Na [Im$\bar{3}$m, #229]; PBE+D3; elastic constant C33: 10.2 GPa; elastic constant C44: 7.2 GPa; elastic constant C66: 7.2 GPa [observed: C44 4.2 GPa (bcc)]
KAg2PS4 [I-42m]; LAK; volume: 23.8 Å³ per atom [observed: volume 22.56 Å³/atom (diffraction)]
spinel MnCr$_{2}$S$_{4}$ [Fd$\bar{3}$m, #227]; MS2; formation energy: -1.00 eV per atom
PbB$_{4}$O$_{7}$ [Pmn2$_{1}$, #31]; revPBE+D3; volume: 8.7 Å³ per atom [observed: volume 8.58 Å³/atom (293 K, diffraction)]